First-principles data

HSE12 gives C1 Ga1 Ti3 in Cmcm a theoretical electronic band gap of 0.0 eV. DFT-PBEsol predicts that Au1 Rh2 Ti3 in P4/mmm has an average DOS within approximately ±0.2 eV of the Fermi level of 1.278 states/eV per atom, a spin polarization around the Fermi energy of 0.08 %, a polycrystalline shear modulus in the Voigt-Reuss-Hill approximation of 51.27 GPa, an E<sub>Hill</sub> of 140.9 GPa, a stiffness matrix element C11 of 248.3 GPa and a stiffness matrix element C12 of 138.8 GPa. DFT (LDA) gives KLiHgF6 in P312 (remark: without LO-TO splitting) a highest phonon wavenumber at q = 0 (without LO–TO splitting) of 462 cm⁻¹. DFT-r2SCAN predicts that Mo2RhAl in P4/mmm has a theoretical electronic band gap of 0.0 eV. DFT-HSE06 predicts that F6 P1 Tl1 in R-3 (remark: without LO-TO splitting) has a highest phonon wavenumber at q = 0 (without LO–TO splitting) of 824 cm⁻¹. DFT-PBEsol predicts that Mg1 Mo1 Zn2 in P4/mmm has an average DOS within approximately ±0.2 eV of the Fermi level of 0.481 states/eV per atom, a Fermi-surface average of v<sub>F</sub> of 5.686 10⁵ m/s, a polycrystalline shear modulus in the Voigt-Reuss-Hill approximation of 30.10 GPa, an E<sub>Hill</sub> of 82.64 GPa, a stiffness matrix element C11 of 221.2 GPa and a stiffness matrix element C12 of 46.78 GPa. DFT-PBEsol gives Fe4 Ga4 Ge1 Si1 in C2/m (remark: not the ground state) an incompressibility of 121 GPa. LDA (VWN) predicts that Ag3 At1 Cl2 in Imm2 (remark: doubtful) has a directional harmonic mean hole mass ⟨1/m<sub>h</sub>*⟩⁻¹ of 0.450 m₀. DFT-r2SCAN predicts that InGa3AsBi3 in Amm2 (on the lattice of InAl3AsBi3) (remark: without LO-TO splitting) has a highest phonon wavenumber at q = 0 (without LO–TO splitting) of 214 cm⁻¹. LDA+SOC gives F2 I1 K1 in P6<sub>3</sub>/mmc a volume of 23 Å³/atom. DFT-r2SCAN gives Se1 Te1 Zn2 in I-42d a volume of 26 Å³/atom. DFT-r2SCAN gives Ge1 Ta1 in Fm-3m a volume of 18 Å³/atom. rMGGAC predicts that Bi1 Ge1 I1 O2 in I4mm has an effective mass of electrons of 0.38 m₀. EAM (force field) gives Co2 Cu1 Ti3 in P4/mmm a volume of 14 Å³/atom. DFT-PBEsol gives FrRbAg2Te2 in P-3m1 a Debye temperature Θ<sub>D</sub> from the average sound velocity of 158.5 K. SevenNet-l3i5 (machine-learned potential) predicts that Ba1 Nb2 O6 in C2/m ([001] axis strained uniaxially by -2.4%) has a lowest ω<sub>opt</sub>(Γ) (< 0 if imaginary) of 75.57 cm⁻¹. PET-OMAD-S+D3(BJ) (machine-learned potential) predicts that Br3 Cl5 Sr4 in Pm has a polycrystalline shear modulus in the Voigt-Reuss-Hill approximation of 10.95 GPa, an E<sub>Hill</sub> of 28.80 GPa, a maximum zone-centre vibrational frequency of the computational cell of 207.8 cm⁻¹, a ΔE<sub>mix</sub> vs. Pnma SrBr<sub>2</sub> and Pnma SrCl<sub>2</sub> of 9.564 meV/atom, a Poisson's ratio from the Hill-averaged bulk and shear moduli of 0.314 and a longitudinal sound velocity v<sub>l</sub> (polycrystalline) of 3.349 km s⁻¹. DFT (LDA) gives Ca1 Ge3 Mg4 in P4/mmm a volume of 21 Å³/atom. DFT-PBEsol gives As1 Be2 Na2 Sb1 in P-6m2 (1/1 superlattice) a polycrystalline shear wave velocity of 2.885 km s⁻¹ and a Debye temperature Θ<sub>D</sub> from the average sound velocity of 346.1 K. DFT-HSE06 gives P1 Ru1 Sr1 in P4/nmm ((001) in-plane biaxial strain of -2.4%, no out-of-plane cell relaxation) a theoretical electronic band gap of 0.0 eV. MEAM (force field) gives Co1 Ti3 in Immm (+3% shear, axes [100] and [001]) (remark: doubtful: it relaxed to a cell whose proportions differ from the given one's by over 8%; without LO-TO splitting) a highest phonon wavenumber at q = 0 (without LO–TO splitting) of 320 cm⁻¹. DFT-PBEsol predicts that Br4 Cs2 I2 Mn1 Sr1 in I4/mmm (remark: doubtful) has an effective mass of electrons of 1.74 m₀. DFT-r2SCAN gives C1 Si1 in I2<sub>1</sub>2<sub>1</sub>2<sub>1</sub> a volume of 11 Å³/atom. Experiment gives C1 Si1 (24-layer polytype, R3m) a volume of 10.37 Å³/atom (diffraction). PET-OMAD-S (machine-learned potential) gives Al6 Sc1 Y2 in P6/mmm (remark: without LO-TO splitting) a highest phonon wavenumber at q = 0 (without LO–TO splitting) of 400 cm⁻¹. DFT-r2SCAN gives Cu1 O4 Sr2 Zn1 in P4/mmm (+1% (001) biaxial strain) a (001) out-of-plane strain of -0.492 %. DFT-HSE06 predicts that ScZrRuCo in F-43m (remark: doubtful: a missing or small moment may come from starting with too little spin, or none) has an average DOS within approximately ±0.2 eV of the Fermi level of 0.241 states/eV per atom, a Fermi-surface average of v<sub>F</sub> of 3.801 10⁵ m/s, a polycrystalline shear modulus in the Voigt-Reuss-Hill approximation of 92.49 GPa, an E<sub>Hill</sub> of 233.6 GPa, a stiffness matrix element C11 of 310.7 GPa and a stiffness matrix element C12 of 90.97 GPa. DFT-r2SCAN predicts that Ac1 K2 La1 Se4 in P2/m (remark: doubtful) has an effective mass of electrons of 0.64 m₀. DFT-PBEsol predicts that Cd4 Hg2 S4 Se1 Te1 in P1 (+4.5% (001) biaxial strain) has a lowest ω<sub>opt</sub>(Γ) (< 0 if imaginary) of 26.50 cm⁻¹. LAK gives Pt1 S4 Sn1 in P2/m (remark: doubtful: it includes the strain energy of another functional's geometry) a formation energy from the elements of -0.3 eV/atom. DFT-r2SCAN gives As1 Cl1 I2 Mg3 in Pm a volume of 33 Å³/atom. PET-MAD-S 1.6 (machine-learned potential) gives Au4 Ca1 Li4 Y3 in Cm a polycrystalline shear modulus in the Voigt-Reuss-Hill approximation of 14.41 GPa, an E<sub>Hill</sub> of 39.73 GPa, a maximum zone-centre vibrational frequency of the computational cell of 396.5 cm⁻¹, a ΔE<sub>mix</sub> vs. Imm2 CaAuLi and Imm2 YAuLi of -1.385 meV/atom, a Poisson's ratio from the Hill-averaged bulk and shear moduli of 0.379 and a longitudinal sound velocity v<sub>l</sub> (polycrystalline) of 3.148 km s⁻¹. DFT-HSE06 gives Ca1 Pb3 Se4 in Cmmm a volume of 29 Å³/atom.